Simulation summary

AlBi2S4I in C2/m, no. 12
functional: r2SCAN+rVV10
volume per atom: 25.6 Å³ per atom

Pt5Cu2Al in Pbam
functional: r²SCAN
volume per atom: 14.1 Å³ per atom

yttrium manganese germanide YMn4Ge6 in I-42m, no. 121
functional: r²SCAN
volume per atom: 16.7 Å³ per atom

Mg2InGa5 intermetallic in Pbam, no. 55
functional: r²SCAN
volume per atom: 18.9 Å³ per atom

La4IrAsS2 in P2/m
functional: r2SCAN+rVV10
volume per atom: 27.0 Å³ per atom

actinium copper manganese oxide Ac3Cu2MnO9 in P-3m1, no. 164
functional: r2SCAN+U
volume per atom: 12.1 Å³ per atom

Na3CrBO7P in P21/m, no. 11
functional: r2SCAN+U
volume per atom: 11.4 Å³ per atom

K3DyV2O8 in P-3m1
functional: r²SCAN
volume per atom: 16.3 Å³ per atom
expt.: volume 16.38 Å³/atom (293 K, diffraction)

Er2CoAl3 intermetallic in P63/mmc, no. 194
functional: r²SCAN
volume per atom: 18.3 Å³ per atom

DyNiAl2 intermetallic in Cmcm, no. 63
functional: r²SCAN
volume per atom: 17.6 Å³ per atom

La2Rh3GeSi4 in P-4m2
functional: r²SCAN
volume per atom: 18.0 Å³ per atom

YBiO3 in C2/c
functional: r²SCAN
volume per atom: 16.4 Å³ per atom

Rb3La3NpS8 in R-3m
functional: r2SCAN+rVV10
volume per atom: 31.7 Å³ per atom

vanadium molybdenum antimonide V5MoSb2 in P-4m2, no. 115
functional: r²SCAN
volume per atom: 15.0 Å³ per atom

Pd6CuAg2 intermetallic in Fmmm, no. 69
functional: r²SCAN
volume per atom: 15.1 Å³ per atom

AcBiO4 in I41/a
functional: r²SCAN
volume per atom: 16.1 Å³ per atom

Fe5Pt6Cu intermetallic in Cmmm, no. 65
functional: r²SCAN
volume per atom: 13.9 Å³ per atom

V12IrSn3 intermetallic in Pmmm, no. 47
functional: r²SCAN
volume per atom: 14.8 Å³ per atom

Sc2ZrGa4 intermetallic in Immm, no. 71
functional: r²SCAN
volume per atom: 18.9 Å³ per atom

Ba2GeS4 in P21/m
functional: r2SCAN+rVV10
volume per atom: 27.3 Å³ per atom
expt.: Ba2GeS4 (Pnma): volume 26.92 Å³/atom (diffraction)

Nb6RuPd intermetallic in Pm-3, no. 200
functional: r²SCAN
volume per atom: 17.2 Å³ per atom

CoNi2Ir3 intermetallic in C2/m, no. 12
functional: r²SCAN
volume per atom: 12.8 Å³ per atom

aluminum selenide Al7Se10 in R32, no. 155
functional: r2SCAN+rVV10
volume per atom: 25.3 Å³ per atom

MnCs4Ge3Br12 in Im-3m, no. 229
functional: r2SCAN+U+rVV10
volume per atom: 32.7 Å³ per atom